Experiment gives NbAu2 (P6/mmm) a volume of 16.69 Å³/atom (diffraction).
Task: estimate the HSE06 result for NbAu2 (P6/mmm).
Answer: volume 17.1 Å³ per atom

Task: estimate the DD-PBE0 result for La4N2S3 (C2/c, #15) (uniaxial strain ε = +1.5% along [010]).
Answer: theoretical smallest direct gap 2.802 eV

Task: estimate the AM05 result for Na2CdZn3AlGaSe8 (P1) (on the lattice of Na2CdZn3AlGaS8).
Answer: theoretical band gap 1.63 eV

Q: What does HSE12 give for Cs3BrI2 (P-3m1, #164)?
A: The theoretical band gap is 5.17 eV.